Computed values

When ordered AlP<sub>0.5</sub>As<sub>0.5</sub> (R3m) is calculated with r2SCAN meta-GGA, the V/N is 22 Å3/atom.

When ordered Mg<sub>0.25</sub>Cd<sub>0.75</sub>Se (P-43m) is calculated with MACE-MPA-0 (machine-learned potential), the V/N is 29 Å3/atom.

We ran MACE-MPA-0 (machine-learned potential) on CsMgAuSeS (C2/m) and found that its V/N is 31 Å3/atom.

When Rb<sub>2</sub>O (P-3m1) is calculated with SevenNet-l3i5 (machine-learned potential), the V/N is 36 Å3/atom. Experimentally, Rb2O (Fm-3m) has a volume of 25.52 Å³/atom (diffraction).

When CFeMgNi2 (P4/mmm) is calculated with r2SCAN meta-GGA (remark: doubtful), the V/N is 11 Å3/atom.

We ran DFT (PBEsol) on CaSiN2 (I-42d) and found that its V/N is 12 Å3/atom. As measured, CaSiN2 (Pbca) has a volume of 12.11 Å³/atom (150 K, diffraction).

When NiB (I4<sub>1</sub>/amd) is calculated with r2SCAN meta-GGA, the V/N is 8 Å3/atom. As measured, NiB (Cmcm) has a volume of 8.02 Å³/atom (diffraction).

When Ti3Pd (Pm-3n) is calculated with vdW-DF-cx, the V/N is 16 Å3/atom.

We ran DFT (PBEsol) on ordered Cs<sub>0.5</sub>K<sub>0.5</sub>MgP (P4mm) and found that its V/N is 27 Å3/atom.

When MoCuAl<sub>4</sub> (P4/mmm) is calculated with r2SCAN meta-GGA, the V/N is 17 Å3/atom.

We ran PET-OMAD-S (machine-learned potential) on GaAs (Cmc2<sub>1</sub>) and found that its V/N is 23 Å3/atom. Experiment gives GaAs (F-43m) a volume of 22.59 Å³/atom (diffraction).

We ran r2SCAN meta-GGA on stannite Cu<sub>2</sub>MgSnS<sub>4</sub> and found that its V/N is 21 Å3/atom.

When In4GaAsSb4 (Imm2) (+2.4% biaxial strain in the (001) plane) is calculated with DFT-LDA, the V/N is 32 Å3/atom.

When MgZrF6 (Fm-3m) is calculated with SOGGA, the V/N is 16 Å3/atom.

We ran HISS+SOC on Mg<sub>2</sub>Nb<sub>2</sub>Se<sub>7</sub> (C2/m) and found that its V/N is 28 Å3/atom.

We ran r2SCAN meta-GGA on GaAl<sub>2</sub>P<sub>2</sub>As (I-4m2) and found that its V/N is 21 Å3/atom.

We ran DFT-LDA on MgMo2O4 (Fd-3m) and found that its V/N is 11 Å3/atom.

We ran r2SCAN meta-GGA on Pb<sub>2</sub>Ti<sub>3</sub>O<sub>8</sub> (C2/m) ((010) biaxial strain, ε = +1%) and found that its V/N is 14 Å3/atom.

When RbHgAlF6 (P312) is calculated with DFT-LDA, the V/N is 17 Å3/atom.

When RuIn<sub>2</sub> (Fddd) (under 3 GPa pressure) is calculated with PET-MAD-S 1.6 (machine-learned potential), the V/N is 18 Å3/atom.

When GaOF (R3m) (under 6 GPa pressure) is calculated with DFT-LDA, the V/N is 10 Å3/atom.

When SrBO<sub>3</sub> (P1) is calculated with DFT (PBEsol), the V/N is 14 Å3/atom.

We ran r2SCAN+D4 on ordered InAs<sub>0.4</sub>Sb<sub>0.6</sub> (Imm2) ((001) biaxial strain, ε = -3%) and found that its V/N is 31 Å3/atom.

We ran r2SCAN+D3(BJ)-ATM on Cs<sub>2</sub>RbTlCl<sub>4</sub> (I4/mmm) (-2% [001] uniaxial strain) and found that its V/N is 38 Å3/atom.

We ran r2SCAN meta-GGA on BaSrAuSb (F-43m) and found that its V/N is 33 Å3/atom.

We ran r2SCAN+rVV10 on AgInSe<sub>2</sub> (R-3m) (+0.75% [1-100] uniaxial strain) and found that its V/N is 22 Å3/atom. Measurements on unstrained AgInSe2 (I-42d) find a volume of 27.00 Å³/atom (diffraction).

We ran PET-MAD-S 1.6 (machine-learned potential) on VRuBi (F-43m) and found that its V/N is 19 Å3/atom.

We ran DFT (PBEsol) on YLuO<sub>3</sub> (Pnma) ((001) biaxial strain, ε = +1.5%) and found that its V/N is 14 Å3/atom.

When NaIn<sub>2</sub>I<sub>3</sub> (Immm) ((010) biaxial strain, ε = -3%) is calculated with SCAN+rVV10, the V/N is 36 Å3/atom.

When As2OSe2 (C2/m) is calculated with rVV10, the V/N is 22 Å3/atom.

We ran HSE06 hybrid DFT on LaNi<sub>4</sub>In (F-43m) and found that its V/N is 15 Å3/atom.

We ran DFT (PBEsol) on VCr3 (Immm) and found that its V/N is 12 Å3/atom.